| Formula | Space group | Case | Method | Remark | Result | expt. |
|---|---|---|---|---|---|---|
| rocksalt YSe | - | - | LAK | - | density of electronic states g(E) within roughly 0.2 eV on either side of the Fermi level 0.513 states/eV per atom; average band velocity magnitude at E$_{F}$ 8.273 10⁵ m/s | - |
| orthorhombic SrAg$_{2}$Pt | Cmcm, #63 | at the lattice parameters of SrMg$_{2}$Pt | v2-sregTM | - | density of electronic states g(E) within roughly 0.2 eV on either side of the Fermi level 0.348 states/eV per atom | - |
| hexagonal LaCo | P6$_{3}$/mmc, #194 | -1% (0001) biaxial strain | DFT-LDA | doubtful: the run may have ended in a false, metastable or unconverged electronic or spin state | density of electronic states g(E) within roughly 0.2 eV on either side of the Fermi level 1.321 states/eV per atom; average band velocity magnitude at E$_{F}$ 2.114 10⁵ m/s; maximum atom-resolved spin moment 0.000 Bohr magnetons; strain energy E$_{s}$ 0.306 meV per atom; mean in-plane stress (negative in compression) -0.525 GPa | - |
| orthorhombic TiTaCo$_{4}$Ni$_{2}$ | Pmm2, #25 | - | DFT-LDA | - | density of electronic states g(E) within roughly 0.2 eV on either side of the Fermi level 1.030 states/eV per atom; maximum atom-resolved spin moment 0.000 Bohr magnetons | - |
| rhombohedral Sc$_{3}$S$_{2}$ | R$\bar{3}$m, #166 | -4.5% (10$\bar{1}$0) biaxial strain | SCAN | doubtful: the average over energy may be far from the value at the Fermi level itself, and can even change the other way | density of electronic states g(E) within roughly 0.2 eV on either side of the Fermi level 0.832 states/eV per atom | - |
| rhombohedral Y$_{3}$N$_{2}$ | R$\bar{3}$m, #166 | - | r²SCAN | - | density of electronic states g(E) within roughly 0.2 eV on either side of the Fermi level 0.581 states/eV per atom | - |
| TiCu2Al5 | I4/mmm | - | HSE12 | - | density of electronic states g(E) within roughly 0.2 eV on either side of the Fermi level 0.246 states/eV per atom | - |
| tetragonal FeCoNi$_{2}$ | I4/mmm, #139 | ε$_{biax}$ = +2.4% in the (001) plane, all other strains zero | AM05 | - | density of electronic states g(E) within roughly 0.2 eV on either side of the Fermi level 0.822 states/eV per atom; average band velocity magnitude at E$_{F}$ 2.938 10⁵ m/s; near-E$_{F}$ spin polarization -62.01 %; maximum atom-resolved spin moment 2.761 Bohr magnetons | - |
| tetragonal SrYFe$_{2}$O$_{5}$ | P4/mmm, #123 | - | r²SCAN | - | density of electronic states g(E) within roughly 0.2 eV on either side of the Fermi level 0.225 states/eV per atom; near-E$_{F}$ spin polarization -59.75 %; maximum atom-resolved spin moment 3.656 Bohr magnetons | - |
| orthorhombic TaTi$_{3}$C$_{2}$Ge$_{2}$ | Pmm2, #25 | ε_[001] = +0.8%, uniaxial | r²SCAN | doubtful: the average over energy may be far from the value at the Fermi level itself, and can even change the other way | density of electronic states g(E) within roughly 0.2 eV on either side of the Fermi level 0.525 states/eV per atom | - |
| monoclinic CaCuO$_{2}$ | P2$_{1}$/m, #11 | - | GGA-PBEsol | - | density of electronic states g(E) within roughly 0.2 eV on either side of the Fermi level 0.249 states/eV per atom | - |
| tetragonal CaLaSeS | P4mm, #99 | - | r²SCAN | - | density of electronic states g(E) within roughly 0.2 eV on either side of the Fermi level 0.320 states/eV per atom; polycrystalline shear modulus in the Voigt-Reuss-Hill approximation 39.14 GPa; Young's modulus (Voigt–Reuss–Hill average) 98.27 GPa; second-order elastic constant C$_{11}$ 115.2 GPa; second-order elastic constant C$_{12}$ 65.95 GPa; second-order elastic constant C$_{13}$ 21.07 GPa | - |
| orthorhombic MnPtCo$_{3}$Ni$_{3}$ | Amm2, #38 | +1.5% (010) biaxial strain | BEEF-vdW | - | density of electronic states g(E) within roughly 0.2 eV on either side of the Fermi level 1.021 states/eV per atom; near-E$_{F}$ spin polarization -42.94 %; maximum atom-resolved spin moment 3.218 Bohr magnetons | - |
| hexagonal Zr$_{2}$SiC | P6$_{3}$/mmc, #194 | - | rVV10 | - | density of electronic states g(E) within roughly 0.2 eV on either side of the Fermi level 0.373 states/eV per atom | - |
| orthorhombic ordered Ta$_{0.5}$Nb$_{0.5}$Pd$_{2}$ | Cmmm, #65 | +1% (001) biaxial strain | HSE | - | density of electronic states g(E) within roughly 0.2 eV on either side of the Fermi level 0.352 states/eV per atom; strain energy E$_{s}$ 4.197 meV per atom; mean in-plane stress (negative in compression) 4.170 GPa | - |
| cubic FeAl | Pm$\bar{3}$m, #221 | ε_[110] = +2%, uniaxial | DFT-LDA | - | density of electronic states g(E) within roughly 0.2 eV on either side of the Fermi level 1.154 states/eV per atom; average band velocity magnitude at E$_{F}$ 3.058 10⁵ m/s; near-E$_{F}$ spin polarization -66.38 %; maximum atom-resolved spin moment 0.666 Bohr magnetons | unstrained FeAl (Pm-3m): ordered moment = 0 μB (for Fe) |
| Ti2SiSbTe2 | P-4m2 | on the lattice of Ti2SiAsTe2 | r2SCAN+rVV10 | - | density of electronic states g(E) within roughly 0.2 eV on either side of the Fermi level 0.406 states/eV per atom | - |
| tetragonal YSc$_{2}$ZnN | P4/mmm, #123 | - | HISS | - | density of electronic states g(E) within roughly 0.2 eV on either side of the Fermi level 0.224 states/eV per atom; polycrystalline shear modulus in the Voigt-Reuss-Hill approximation 84.64 GPa; Young's modulus (Voigt–Reuss–Hill average) 201.2 GPa; second-order elastic constant C$_{11}$ 203.8 GPa; second-order elastic constant C$_{12}$ 78.02 GPa; second-order elastic constant C$_{13}$ 42.93 GPa | - |
| rhombohedral Ti$_{3}$NiS$_{6}$ | R$\bar{3}$, #148 | ε_[1$\bar{1}$00] = -1.5%, uniaxial | AM05 | - | density of electronic states g(E) within roughly 0.2 eV on either side of the Fermi level 0.360 states/eV per atom | - |
| cubic Rb$_{3}$ReH$_{6}$ | Fm$\bar{3}$m, #225 | - | PBEsol+SOC | - | density of electronic states g(E) within roughly 0.2 eV on either side of the Fermi level 0.426 states/eV per atom; maximum atom-resolved spin moment 1.667 Bohr magnetons; magnitude of the largest atomic orbital magnetic moment 0.490 Bohr magnetons | - |
| rhombohedral Ti$_{2}$S$_{3}$ | R$\bar{3}$, #148 | uniaxial [11$\bar{2}$0] strain of +3%, laterally clamped | BEEF-vdW | - | density of electronic states g(E) within roughly 0.2 eV on either side of the Fermi level 0.702 states/eV per atom | - |
| Fe2AlB2 | Cmmm | +3.6% shear strain between [100] and [001] | TASK | - | density of electronic states g(E) within roughly 0.2 eV on either side of the Fermi level 0.222 states/eV per atom; near-E$_{F}$ spin polarization -9.99 %; maximum atom-resolved spin moment 1.742 Bohr magnetons | unstrained Fe2AlB2 (Cmmm): ordered moment = 1.22 μB (for Fe, 5 K, SQUID saturation magnetization per Fe atom) |
| L12 TiPd3 | Pm-3m | - | HISS | - | density of electronic states g(E) within roughly 0.2 eV on either side of the Fermi level 0.296 states/eV per atom; average band velocity magnitude at E$_{F}$ 3.288 10⁵ m/s; polycrystalline shear modulus in the Voigt-Reuss-Hill approximation 89.44 GPa; Young's modulus (Voigt–Reuss–Hill average) 234.0 GPa; second-order elastic constant C$_{11}$ 286.0 GPa; second-order elastic constant C$_{12}$ 162.2 GPa | - |
| AuSn4InSb4 | P2 | at 4.5 GPa | r²SCAN | doubtful: the cell's symmetry or starting geometry may have kept it from a lower structure | density of electronic states g(E) within roughly 0.2 eV on either side of the Fermi level 0.458 states/eV per atom | - |